According to PBEsol, a neutral La vacancy (site 1 of 2) in La2LuYO6 (space group Pm) (30-atom cell) has a mean outward shift of the defect site's first shell of neighbours of 0.249 Å and a largest shift of a host atom of 0.762 Å.

When Mg0.5Zn0.5O (alloy, P63mc) is measured, the band gap is 4.5 eV (film). At the LDA level, a neutral missing zinc atom in monoclinic ordered Mg₀.₅Zn₀.₅O (space group C2/m) (48-site supercell) (remark: doubtful: the moment doesn't fit the electron count, so bands are partly filled on this k-mesh) shows a calculated widest gap near the Fermi level of 2.629 eV and a calculated gap between filled and empty levels of 0.000 eV.

According to rev-vdW-DF2, an atomically thin sheet of monoclinic MnP₂SnS₆ (space group C2) (layer number N = 1) has an electron affinity of 4.58 eV.

According to SevenNet-0 (machine-learned potential), a neutral missing hafnium atom (site 1 of 3) in rhombohedral Hf₅CN₄ (space group R-3m) (30-atom simulation cell, with respect to the elemental phases) has a formation energy of 2.33 eV.

According to PBE+D3(BJ), rhombohedral ordered In₀.₅Ga₀.₅S (space group R3m) has a lattice constant a of 3.726 Å and a lattice constant c of 23.64 Å.

At the WC level, cubic CoCuAl(110) (space group F-43m) (7.7 Å thick film) shows a calculated band gap of 0.00 eV.

At the PBE level, the (11-20) surface of rhombohedral zinc germanium dinitride (ZnGeN₂) (space group R3m) (9.7 Å thick film) shows an electron affinity of 5.05 eV.

At the r2SCAN+D3(BJ) level, a sheet of 2H-TaS2 (space group P63/mmc) (4 layers) shows a mean distance to the nearest neighbour of 2.466 Å, a height between the outermost atoms of 21.27 Å and a mean spacing of the layers of 6.055 Å.

According to r2SCAN, rhombohedral InAlPSb(11-20) (space group R3m) (10.8 Å thick film) has an ionization energy of 5.23 eV.

According to MACE-MPA-0 (machine-learned potential), tetragonal InLiO (space group P4/mmm) has a volume of 13.6 Å³/atom.

At the HSEsol level, orthorhombic In₂GaSb₂As(010) (space group Imm2) (13.3 Å thick film) shows a calculated band gap of 0.55 eV.

According to MACE-MPA-0+D3(BJ) (machine-learned potential), monoclinic In₄HfGeSi₂O₁₄ (space group Cm) has a bulk modulus of 112 GPa.